Calculated properties

LiNbO3-type LiTaO3 / GGA-PBEsol / heat of formation: -2.8 eV/atom [expt.: formation enthalpy = -1416 kJ/mol (rhombohedral, powder, 298 K, oxide melt solution calorimetry with thermochemical cycle)]
trigonal ordered Ga0.5Al0.5N (space group P3m1, no. 156), (11-20) face, film 6.3 angstroms in thickness / GGA-PBEsol / γ_surf: 2.1 J/m²
orthorhombic ordered MoAs0.5P0.5 (space group Pmc21, no. 26), (010) face, film 19.2 angstroms in thickness / GGA-PBE / γ_surf: 2.2 J/m²
rock-salt CsBr (space group Fm-3m, no. 225) / revPBE+D3(BJ) (remark: doubtful: it includes the strain energy of another functional's geometry) / heat of formation: -2.0 eV/atom [expt.: CsBr (Pm-3m): formation enthalpy = -405.6 kJ/mol (single crystal, 298.15 K)]
tetragonal GdBi2O4I (space group P4/mmm, no. 123), La_Gd center, 1-in-4 replacement / GGA-PBEsol / total magnetization of the cell: 21 μB / largest on-site spin moment: 6.777 μB
BaCaF4 (space group R-3m), (11-20) surface, 6.2 Å film / GGA-PBEsol / EA: 0.9 eV
orthorhombic MgCoF4 (space group Cmmm, no. 65) / GGA-PBE / largest on-site spin moment: 2.820 μB
rock-salt YBi (space group Fm-3m, no. 225), (001) face, film 9.5 angstroms in thickness / r2SCAN+rVV10 / N(E) within ~0.2 eV of E_F: 0.084 states/eV per atom
rock-salt SnAs / GGA-PBEsol / heat of formation: -0.1 eV/atom
2H-CuGaO2 (space group P63/mmc), Zn substituting for Ga, 25% Zn / PBEsol+U+D3 / total magnetization of the cell: 1 μB / largest on-site spin moment: 0.266 μB
orthorhombic Pb2ZrTiO6 (space group Pmm2, no. 25) / r2SCANh / calculated largest E_g near the Fermi energy: 3.495 eV / calculated highest occupied to lowest unoccupied eigenvalue gap: 3.495 eV
B6N3AsP2 (space group P31m) / TPSS (remark: doubtful: the gap is so narrow that the bands may be inverted) / direction-averaged hole mass m_h (harmonic mean): 0.335 m0
tetragonal PbTiO3 (space group P4mm), neutral Pb-on-Ti antisite, under +2% of biaxial strain in the (001) plane, 40-atom cell / r2SCAN+rVV10 / calculated largest E_g near the Fermi energy: 2.232 eV / calculated highest occupied to lowest unoccupied eigenvalue gap: 2.232 eV
rhombohedral ordered In0.5Ga0.5N (space group R-3m, no. 166), (010) face, film 7.9 angstroms in thickness / r²SCAN / γ_surf: 1.8 J/m²
Cd2PCl (space group P3m1), (11-20) surface, 8.6 Å film / r²SCAN / γ_surf: 0.2 J/m²
LuGaO3 (space group C2/m), (001) surface, 11.9 Å film / GGA-PBEsol / γ_surf: 1.6 J/m²
rhombohedral Pb4GeSeTe4 (space group R3m, no. 160) / PET-OMat-S (machine-learned potential) / cell volume per atom: 33 Å³/atom
trigonal HfReSi (space group P31m, no. 157), Hf_Re× center, supercell of 27 atoms / rSCAN / N(E) within ~0.4 eV of E_F: 0.341 states/eV per atom
monoclinic Ga2In2AsSb3 (space group Cm, no. 8) / PET-OMat-S (machine-learned potential) / transverse sound velocity v_t of the polycrystalline aggregate: 2.086 km s⁻¹ / Debye temperature Θ_D from the average sound velocity: 219.0 K
AlTaTe4, freestanding sheet / r²SCAN / N(E) within ~0.4 eV of E_F: 0.292 states/eV per atom
hexagonal LaRu3B2 (space group P6/mmm, no. 191), Y_La center, 25% Y doping / GGA-PBEsol / N(E) within ~0.4 eV of E_F: 0.722 states/eV per atom
GaN, (10-10) face, film 11.2 angstroms in thickness / GGA-PBEsol / ionization potential: 5.7 eV [expt.: GaN (P63mc): ionisation energy = 7.5 eV (p-type; sum of electron affinity and band gap)]
PdSe2 (space group Pa-3), (001) surface, 9.4 Å film / PET-OMAD-S (machine-learned potential) / γ_surf: 0.3 J/m²
monoclinic In5GaSe6 (space group Cm, no. 8), freestanding sheet, 2 layers thick / r2SCAN+D3(BJ) (remark: doubtful) / ionization potential: 5.8 eV
tetragonal SnSi2 (space group I-4m2, no. 119), (100) face, 8.2-Å-thick slab passivated with hydrogen / r²SCAN / ionization potential: 4.6 eV
trigonal HfTi2N3 (space group P-3m1, no. 164), vanadium incorporated on the Ti sublattice, 1-in-8 replacement / GGA-PBEsol / N(E) within ~0.4 eV of E_F: 0.379 states/eV per atom / spin polarisation of the electronic states near the Fermi level: 0.96 % / total magnetization of the cell: 0.269 μB / largest on-site spin moment: 0.283 μB
CsInTe3 (space group P21/c) / DFT-LDA / direction-averaged hole mass m_h (harmonic mean): 1.016 m0
Sn3GeS4Se4, freestanding sheet / PET-MAD-S 1.6 (machine-learned potential) / heat of formation: -0.4 eV/atom
monoclinic Ta3Ge5Si (space group C2, no. 5), Zr_Ta center (next to 7 Ge and 3 Si), 1-in-9 replacement / GGA-PBEsol / substitutional energy: -0.9 eV
hexagonal Ag2O, V_O× center, O-rich limit, 27-atom supercell / GGA-PBE / formation energy E_f: -0.4 eV
rhombohedral Ca2N (space group R-3m, no. 166), C_N center, 25% C doping / r²SCAN / N(E) within ~0.4 eV of E_F: 0.368 states/eV per atom
monoclinic Hf2Ta2NbC5 (space group C2/m, no. 12), S_C center (next to 1 Hf, 2 Nb and 3 Ta), 1-in-15 replacement / r²SCAN / length of lattice vector a: 10.75 Å / unit-cell edge length b: 3.232 Å / c-axis length: 7.930 Å / average distance from the impurity site to the 6 nearest atoms: 2.480 Å / volumetric strain based on volume per atom: 2.959 %